Simulation summary

At the r2SCAN+rVV10 level, monoclinic MgAu$_3$Mn (space group P2$_1$/m) shows a calculated band gap of 0.00 eV. Experimentally, unstrained Pt (Fm-3m) has a band gap of 0 eV (a metal, no gap). At the HSE06 hybrid DFT level, Pt (uniaxial [001] strain of -3.6%, laterally clamped) shows a calculated band gap of 0.00 eV. According to HSE12, tetragonal AgYLa$_2$ (space group I4/mmm) has a calculated band gap of 0.00 eV. At the r2SCAN meta-GGA level, orthorhombic CsPbBr3 (space group Pnma) (-2% uniaxial strain along [001]) shows a calculated band gap of 3.24 eV. At the MS-PBEl level, ErPtSb (space group P42/mmc) shows a calculated band gap of 0.00 eV. According to HSE06 hybrid DFT, TaRu (space group P4/mmm) (-0.75% uniaxial strain along [001]) has a calculated band gap of 0.00 eV. According to B3LYP, monoclinic AlHgCuSe$_3$ (space group Cm) has a calculated band gap of 1.25 eV. According to CAM-B3LYP, C31H19N3 (space group Cc) (-1.5% biaxial strain in the (001) plane) has a calculated band gap of 6.01 eV.